Benchmark for MgAlF5·2H2O (Imma)

### Volume
| source | value | notes |
|---|---|---|
| lab | 9.32 Å³/atom | diffraction |
| r2SCAN+rVV10 | 9.04 Å³/atom | calculated |
| r2SCAN | 9.16 Å³/atom | calculated |